When L10 NiFe [P4/mmm] ((110) biaxial strain, ε = +3%) is calculated with MEAM (force field), the energy difference ΔE with respect to the unstrained lattice is 12.46 meV per atom and the average in-plane normal stress (+ tensile, − compressive) is 5.588 GPa. We ran PBE+D3(BJ) on InGaPAs [P3m1] (remark: without LO-TO splitting) and found that its highest-frequency Γ mode without LO–TO splitting is 346 1/cm. We ran DFT-PBEsol on wurtzite aluminum arsenide [P63mc] (cell parameters taken from GaAs) and found that its bulk modulus K is 76 GPa. In experiments on unstrained AlAs (F-43m), the bulk modulus is 77.2 GPa. When orthorhombic CrFeNi2 [Pmmm] ((001) biaxial strain, ε = +1.6%) is calculated with DFT-PBE, the volume per atom is 11.6 Å³ per atom. We ran PET-OMAD-S (machine-learned potential) on tetragonal LaPdRuSn2 [I-4m2] and found that its volume per atom is 21.8 Å³ per atom. When BaSrO2 [R-3m] (P2/m order) is calculated with DFT (LDA), the lattice parameter a is 3.735 angstrom, the unit-cell edge length c is 18.27 angstrom, the D_calc is 5.793 g/cm3 and the mean nearest-neighbour distance is 2.611 angstrom. When wurtzite indium(III) phosphide is calculated with vdW-DF-C09, the Debye temperature from elastic constants is 283.0 K. As measured, InP (F-43m) has a Debye temperature of 425 K. When rhombohedral GaAlO3 [R3m] is calculated with SevenNet-0 (machine-learned potential), the GH is 83.24 GPa, the E_VRH is 217.5 GPa, the elastic stiffness constant C11 is 298.4 GPa, the elastic stiffness constant C12 is 177.6 GPa, the elastic stiffness constant C13 is 101.6 GPa and the elastic stiffness constant C33 is 331.0 GPa. We ran r²SCAN+D3(BJ) on monoclinic Mo4Se5S3 [Cm] (remark: doubtful) and found that its CBM effective mass is 0.67 m_0. We ran DFT-PBEsol on trigonal CaMg2Sb2 [P-3m1] and found that its lattice parameter a is 4.642 angstrom, its unit-cell edge length c is 7.465 angstrom, its D_calc is 3.960 g/cm3 and its mean nearest-neighbour distance is 2.920 angstrom. In the lab, CaMg2Sb2 (P-3m1) shows a = 4.66, c = 7.58 Å (CaAl2Si2 type, trigonal, literature diffraction) and a density of 3.95 g/cm³ (Al2CaSi2 type, direct density measurement). We ran DFT-PBE on rhombohedral silver chromium disulfide (AgCrS2) [R3m] and found that its elastic stiffness constant C44 is 19.92 GPa, its maximum atom-resolved spin moment is 2.887 Bohr magnetons, its νH is 0.337, its polycrystalline P-wave velocity is 4.805 km s⁻¹, its S-wave velocity of the polycrystalline material is 2.382 km s⁻¹ and its Debye temperature from elastic constants is 301.4 K. In the lab, AgCrS2 (R3m) shows an ordered moment of 2.66 μB (for Cr, 1.5 K, neutron powder diffraction). We ran DFT-r2SCAN on SnPbZrTiO6 [Imm2] and found that its computed VBM–CBM gap is 1.90 eV.